formula & space group & case & experiment & method & remark & result \\
\hline
Ba8 O48 Pt7 Te8 Zr1 & #149 & (11$\bar{2}$0) slab & - & r²SCAN & - & surface energy per unit area 1.75 J/m2 \\
Pd7Ag & Fm-3m & - & - & r²SCAN & - & cell volume per atom 15.2 Å³ per atom \\
Ba8LaZr7O24 & Pm-3m & - & - & r2SCAN0 & - & cell volume per atom 15.2 Å³ per atom \\
Td-WTe$_2$ & - & - & - & optB86b-vdW & - & net spin moment 0.00 Bohr magnetons per atom \\
ZnRu4O10 & P42/mnm & - & - & r²SCAN & - & cell volume per atom 10.6 Å³ per atom \\
Cu2ZnSiSe3S & Cm & - & - & r²SCAN & - & hydrogenic donor ionization energy E$_D$ 21.2 meV; orbit radius of a donor electron in the hydrogenic model 33.1 Å; static dielectric constant for point-charge screening 10.3 \\
Ba4 Fe1 O8 Pa1 & #65 & - & - & r²SCAN & - & compression modulus 104 GPa \\
orthorhombic MnNiGe & #62 & - & - & r²SCAN & - & cell volume per atom 13.2 Å³ per atom \\
Pt3Ag2 & R-3m & - & - & BEEF-vdW & - & net spin moment 0.00 Bohr magnetons per atom \\
Ir2S7 & Pmmn & - & - & G₀W₀@r2SCAN (with r2SCAN's spin-orbit coupling added) & - & calculated smallest direct gap from G0W0 with spin-orbit coupling 1.92 eV; calculated E$_g$,dir − E$_g$ (G0W0+SOC) 0.04 eV \\
AuCd-type MoIr & - & - & - & r²SCAN & - & compression modulus 332 GPa \\
Ba2 I1 P1 & #166 & - & - & HSEsol & - & cell volume per atom 39.2 Å³ per atom \\
O5 Sr1 Zr2 & #62 & - & - & HSE06 & - & enthalpy of formation -3.41 eV per atom \\
Pd2AgAl & Fm-3m & - & - & r²SCAN & - & cell volume per atom 15.1 Å³ per atom \\
Ge11 Mo1 Ta18 & #5 & (20$\bar{1}$) slab & - & r²SCAN & - & surface energy per unit area 1.71 J/m2 \\
Ta2NiGa3 & P63/mmc & - & - & r²SCAN & - & enthalpy of formation -0.39 eV per atom \\
B2 ZrCo & Pm-3m & (110) surface & - & RPBE & on (110), C next to Zr, H to Co and Zr & DFT-RPBE CH$_4$ dissociation barrier starting from the gas-phase molecule 0.861 eV; E$_{TS}$ for CH$_4$ dissociation in RPBE 0.86 eV \\
rhabdophane-type LaPO$_4$ & - & (10$\bar{1}$0) slab & - & band alignment in G0W0 (on r2SCAN's bands) & - & ionisation potential of the most stable crystal face from one-shot GW 9.34 eV; G0W0 electron affinity of the most stable surface 0.76 eV \\
N3 Ta1 Zn2 & #36 & - & - & HSE06 & - & calculated E$_g$^dir 3.55 eV \\
K1 P3 Si2 & #15 & Zn$_{\mathrm{Si}}$ & - & the study of a defect (r2SCAN, against HSE06's band edges) & - & defect formation energy E$_f$ (E$_F$ at midgap, most favorable chemical potentials) 1.30 eV \\
Ge5 Mn3 & #118 & (001) slab & - & RPBE & - & hydrogen adsorption energy calculated with the RPBE functional 0.20 eV; RPBE adsorption energy of OH -0.23 eV; DFT-RPBE adsorption energy of atomic hydrogen minus that of OH 0.43 eV \\
ilmenite-type LiNbO$_3$ & #148 & - & LiNbO3 (rhombohedral, R3c): formation enthalpy = -1342 kJ/mol (powder, 298 K, oxide melt solution calorimetry with thermochemical cycle) & r²SCAN & - & enthalpy of formation -2.77 eV per atom \\
Al16 As31 Bi1 Ga16 & #42 & - & - & r2SCANh & - & calculated E$_g$^SOC 1.68 eV; ρ$_{calc}$ 4.61 g/cm^3; ΔE vs. competing phases 14 meV/atom \\
N2 Zr3 & #167 & - & - & r2SCAN+rVV10 & - & cell volume per atom 14.4 Å³ per atom \\